Simulation summary

When NbNF in Pmmn, #59 is calculated with r²SCAN+rVV10, the volume per atom is 12.6 A^3/atom.
We ran r2SCAN on Be₂Gd₂O₅ in C2/c, #15 and found that its volume per atom is 10.5 A^3/atom.
When Eu2CdAs2 in Cmc21 is calculated with r2SCAN, the volume per atom is 27.3 A^3/atom. When Eu2CdAs2 (Cmc21) is measured, the volume is 28.06 Å³/atom (150 K, diffraction).
We ran r2SCAN on FeMnSiN₃ in P2₁, #4 and found that its volume per atom is 10.8 A^3/atom.